{"formula": "alpha-PbO2-type GeO₂", "xc": "Boltzmann equation in the hybrid HSE06", "share of the lattice thermal conductivity that is tunnelling between modes at 300 K by the Boltzmann equation in HSE06 [%]": 1.00, "ratio of the best direction's lattice thermal conductivity to the worst's at 300 K by the Boltzmann equation in HSE06": 1.24, "lattice thermal conductivity in its worst direction at 300 K by the Boltzmann equation in HSE06 [W/(m K)]": 24.71, "mean width of the phonons, as a share of their frequency, at 300 K by the Boltzmann equation in HSE06 [%]": 0.90, "mean lattice thermal conductivity in HSE06 at 300 K [W/(m K)]": 28.2, "experimental value": "GeO2 (P42/mnm): thermal conductivity = 52.9 W/(m K) (film, 1100 nm, along c, 300 K, time-domain thermoreflectance)"}